Computed values

GeSi$_2$C$_2$Sn (space group #156) by rev-vdW-DF2 → volume 15.3 Å³ per atom
W$_2$Mo$_2$Te$_5$SSe$_2$ (space group #8), +2.4% (100) biaxial strain by rVV10 → volume 25.1 Å³ per atom
CsCl-type TiOs by PBE → volume 14.8 Å³ per atom [experimental value: volume 14.47 Å³/atom (diffraction)]
CdZnSnO$_4$ (space group #51) by SevenNet-l3i5 (machine-learned potential) → volume 13.4 Å³ per atom
BaSrPbZrO6 (space group F-43m) by PBEsol → volume 14.9 Å³ per atom
GaAlAsSb (space group #25) by PBEsol → volume 25.8 Å³ per atom
ZrSi5C3Ge3 (space group P3m1) by PET-MAD-S 1.6 (machine-learned potential) → volume 14.7 Å³ per atom
Au$_2$Mg (space group #139) by LAK → volume 18.6 Å³ per atom
PdTe$_2$ (space group #205) by r2SCAN → volume 24.7 Å³ per atom [experimental value: PdTe2 (P-3m1): volume 23.90 Å³/atom (113 K, diffraction)]
CsAgF3 perovskite (space group I4/mcm), +1.5% biaxial strain in the (001) plane by PBE → volume 19.4 Å³ per atom [experimental value: unstrained CsAgF3 (I4/mcm): volume 17.94 Å³/atom (diffraction)]
PtCu (space group P3m1) by LDA → volume 13.2 Å³ per atom
ordered Ga$_{0.75}$Al$_{0.25}$P (space group #38), under 3 GPa by LDA → volume 19.5 Å³ per atom
Pt$_3$Zn$_3$Sb$_2$ (space group #25) by PBEsol → volume 16.9 Å³ per atom
Sc4CN3 (space group Pm-3m) by PBEsol → volume 11.5 Å³ per atom
CuGaHfTiO$_6$ (space group #146) by r2SCAN → volume 10.7 Å³ per atom
ordered In$_{0.25}$Ga$_{0.75}$N (space group #6), uniaxially strained by -2% along [010] by PET-OMAD-S (machine-learned potential) → volume 12.2 Å³ per atom
cubic ZnSe by PET-OMat-S (machine-learned potential) → volume 23.6 Å³ per atom [experimental value: volume 22.55 Å³/atom (diffraction)]
Al4TeSe2S (space group P3), -1% biaxial strain in the (0001) plane by PBE+D3(BJ) → volume 24.8 Å³ per atom
FeAs2 (space group Pnnm) by PBEsol → volume 14.7 Å³ per atom [experimental value: volume 15.24 Å³/atom (diffraction)]
FeNiN (space group #123), +1.5% (001) biaxial strain by PET-OMat-S (machine-learned potential) → volume 9.9 Å³ per atom
Pb$_2$Cd$_3$S$_4$Se (space group #44) by PBEsol → volume 29.0 Å³ per atom
GaAlN2 (space group R-3m), -2% biaxial strain in the (0001) plane by PET-MAD-S 1.6 (machine-learned potential) → volume 8.5 Å³ per atom
PdNiGe$_2$ (space group #14), +1.5% (001) biaxial strain by SevenNet-0 (machine-learned potential) → volume 15.2 Å³ per atom
In3PSb2 (space group I4/mmm) by SevenNet-0 (machine-learned potential) → volume 26.7 Å³ per atom